Calculated properties

Experiment gives unstrained NaBr (rock-salt, Fm-3m) a band gap of 7.5 eV (approximate). GGA-PBE gives rock-salt sodium bromide (space group #225) ((001) biaxial strain, ε = +3%) a computed smallest direct gap of 4.066 eV.
In experiments on CsYCdSe3 (Cmcm), the optical gap is 2.54 eV (for light along the 11.1 Å axis, at an unstated temperature, by optical absorption, on a single crystal). GGA-PBE gives CsYCdSe3 (space group #63) ((010) biaxial strain, ε = -1%) a computed smallest direct gap of 2.073 eV.
revPBE+D3(BJ) predicts that In6AlAs7 (space group #119) (with the lattice vectors of In6AlP7) has a computed smallest direct gap of 0.673 eV.
GW (G0W0@PBE) gives HfSnO4 (space group #65) (-2.4% uniaxial strain parallel to [001]) a computed smallest direct gap of 4.133 eV.
When TiO2 (anatase, I41/amd) is measured, the smallest direct gap is 3.98 eV (experiment quoted from earlier work). r2SCAN0 gives TiO2-II (space group Pbcn) a computed smallest direct gap of 5.330 eV.
r2SCANh gives GeSi2 (space group #156) (-1% uniaxial strain parallel to [0001]) a computed smallest direct gap of 1.857 eV.
r2SCAN0 gives Ba2SnTiO6 (space group #225) a computed smallest direct gap of 5.731 eV.
LDA gives ZrGe2SiO8 (space group #35) a computed smallest direct gap of 2.024 eV.
GGA-PBE gives Ba2PbHf3O9 (space group #123) a computed smallest direct gap of 3.383 eV.
HSE06@PBE gives AlGaN2 (space group Pmma) a computed smallest direct gap of 3.083 eV.
Measurements on LiNbO3 (R3c) find a smallest direct gap of 4.0 eV (single crystal, 298 K, direct transition). PBE0@PBE predicts that LiNbO3 (space group Amm2) has a computed smallest direct gap of 5.869 eV.
GLLB-SC gives a sheet of PbO (on the lattice of SnO) a computed smallest direct gap of 4.852 eV.